monoclinic BaPt$_{2}$P$_{3}$ (P2$_{1}$/c, no. 14) by r²SCAN → density 7.58 g/cm³, energy above competing phases -20 meV/atom, cohesive energy 4.97 eV/atom
Ba3AlSb3 (Cmce) by diffusion Monte Carlo on cohesion (with LDA's fixed nodes) → cohesive energy by diffusion Monte Carlo 3.56 eV per atom
hexagonal YCo$_{2}$Ga$_{3}$ (P6/mmm, no. 191) by r²SCAN → bulk modulus 120 GPa
Fe3Pt4Al (P4/mmm) by r²SCAN → calculated band gap 0.00 eV
skutterudite-type nickel triphosphide by r²SCAN → shear modulus 85 GPa, Young's modulus 209 GPa
LaAsTe (Pnma) by HSE → net moment 0.00 μB per atom
Lu6Ge4O17 (P2/c) by HSE → calculated band gap 5.38 eV
cubic Ti$_{3}$Sn (Pm-3m, no. 221) by r²SCAN → bulk modulus 109 GPa
hexagonal La$_{3}$Rh$_{2}$In$_{3}$ (P-62m, no. 189) by r²SCAN → net moment 0.00 μB per atom
FeNiAs (Pm) by r²SCAN → largest atomic moment 2.89 μB, magnetisation 0.00 T, size of the spin polarisation at Fermi level 0.00 %, lead of parallel spins over the best other order -73 meV per magnetic atom
HfZr2N4 (I-42d) by r²SCAN → calculated band gap 1.08 eV
hexagonal Mn$_{3}$Fe$_{2}$Si$_{3}$ (11-22) surface (P6$_{3}$/mcm, no. 193) by r²SCAN → surface energy 1.88 J/m²
monoclinic Li$_{4}$Ca$_{2}$MgSi$_{2}$N$_{6}$ (C2/m, no. 12) by derived from diffusion Monte Carlo on cohesion (with LDA's fixed nodes) and from the RPA on formation and cohesion (on r2SCAN's orbitals) → shortfall of the RPA's cohesive energy 0.18 eV per atom
fluorite-type strontium chloride (Fm-3m, no. 225) by r2SCAN+rVV10 → density 3.14 g/cm³, energy above competing phases 9 meV/atom, cohesive energy 4.45 eV/atom [observed: density = 3.052 g/cm³ (fluorite, 300 K, X-ray), cohesive energy = 295.2 kcal/mol]
Ba2NbVO6 (I4/mmm), (310) surface by r²SCAN → ionization potential 2.60 eV
monoclinic Na$_{2}$Mn$_{2}$S$_{3}$ (C2/c, no. 15) by r2SCAN+DMFT at 600 K → magnetic ions' share of the states at the poorer edge of the gap by DMFT, taken as 0 if there is no gap or a wide band sets it 38 %
hexagonal Ho$_{3}$CuGeS$_{7}$ (P6$_{3}$, no. 173) by r²SCAN → energy of formation -1.67 eV per atom
triclinic Nb$_{4}$VO$_{12}$ (P1, no. 1) by r2SCAN+U → gain of a spin spiral over the lowest collinear order 0.0 meV per magnetic atom, angle from collinear of the spiral's nearest spins that turn 0.00 °, twist of the spin spiral 0 ° per nm
orthorhombic Sr$_{6}$Ni (Pnma, no. 62) by GGA-PBEsol → shear modulus 9 GPa, Young's modulus 22 GPa
hexagonal CaB$_{2}$C$_{6}$ (P6/mmm, no. 191) by HSE → net moment 0.00 μB per atom
scheelite-type barium tungstate (I4$_{1}$/a, no. 88) by AFQMC on cohesion (against r2SCAN) → correction by AFQMC to the cohesive energy 0.00 eV per atom
monoclinic LaBi$_{5}$O$_{9}$ (Cm, no. 8) by G0W0 from r2SCAN (with r2SCAN's spin-orbit coupling added) → calculated least direct gap by G0W0 with spin-orbit coupling 3.12 eV, calculated excess of the least direct gap over the band gap by G0W0 with spin-orbit coupling 0.30 eV
tetragonal Sr$_{3}$Ti$_{2}$O$_{6}$ (I4/mmm, no. 139) by r²SCAN → net moment 0.00 μB per atom
cubic Cu$_{6}$TiWS$_{8}$ (F-43m, no. 216) by r2SCAN+rVV10 → energy of formation -0.66 eV per atom
triclinic Lu$_{4}$Hf$_{3}$O$_{12}$ (P-1, no. 2) by r²SCAN → energy of formation -3.85 eV per atom
tetragonal AgInSiS$_{4}$ (I-4, no. 82) by HSE06 with spin-orbit coupling → excess of the least direct gap over the band gap by HSE06 with spin-orbit coupling 0.33 eV, narrowing of HSE06's band gap by spin-orbit coupling 0.00 eV
tetragonal CaIF (P4/nmm, no. 129) by r²SCAN → energy of formation -3.06 eV per atom
hexagonal Th$_{2}$TcAl$_{3}$ (P6$_{3}$/mmc, no. 194) by the RPA on the volume (on r2SCAN's orbitals) → volume by the RPA 20.95 Å³ per atom
ferroelectric lithium niobate (R3c, no. 161) by HSE → volume 10.5 Å³ per atom [observed: volume = 10.62 Å³/atom (300 K, diffraction)]
orthorhombic Ca$_{4}$Hf$_{3}$O$_{10}$ (Cmce, no. 64) by r2SCANh → calculated least direct gap 5.00 eV, density 5.649 g/cm³, energy above competing phases 259 meV/atom
tetragonal YCo$_{2}$Ge$_{2}$ (I4/mmm, no. 139) by r²SCAN → largest atomic moment 0.92 μB, magnetisation 0.00 T, size of the spin polarisation at Fermi level 0.00 %, lead of parallel spins over the best other order -30 meV per magnetic atom
tetragonal NaLiS (P4/nmm, no. 129) by HSE → calculated least direct gap 4.21 eV